Calculated properties

r²SCAN+D4 run on Sr₂ThLi₂S₅ (C2/m, No. 12) finished: volume = 23 A^3/atom
MACE-MPA-0 (machine-learned potential) run on Ta2Tl (I4/mmm) finished: volume = 19 A^3/atom
LDA run on Ag (Fm-3m) finished: volume = 16 A^3/atom [expt.: volume = 17.05 Å³/atom (293 K, diffraction)]
PET-OMAD-S (machine-learned potential) run on Rh2IrCu3 (Amm2) finished: volume = 13 A^3/atom
r2SCAN run on chalcopyrite cadmium silicon diphosphide finished: volume = 21 A^3/atom
PBEsol run on CaAl (Cmcm, No. 63) finished: volume = 26 A^3/atom
r2SCAN run on L12 CrPt₃ (Pm3̄m, No. 221) finished: volume = 15 A^3/atom [expt.: volume = 14.52 Å³/atom (diffraction)]
PBE0-1/3 run on Zn₅S₄Te (I4̄m2, No. 119) finished: volume = 21 A^3/atom
PET-OMat-S (machine-learned potential) run on Hf₂TiSiO₈ (Cmm2, No. 35) finished: volume = 11 A^3/atom
HSE03 run on YGe3 (Cmcm) finished: volume = 21 A^3/atom
PBEsol run on MgZnSn₂As₄ (I4̄, No. 82) finished: volume = 26 A^3/atom
LDA run on Na₂In₂SeTe₃ (C2, No. 5) finished: volume = 34 A^3/atom
HSE06 run on CdSiPBi (I2₁2₁2₁, No. 24) finished: volume = 27 A^3/atom
HSE06 run on ScZrRu2 (I4/mmm) finished: volume = 17 A^3/atom
WC run on BaAuSn₂Ge (I4mm, No. 107) finished: volume = 26 A^3/atom
AM05 run on Sc₂AuAl (P4/mmm, No. 123) finished: volume = 19 A^3/atom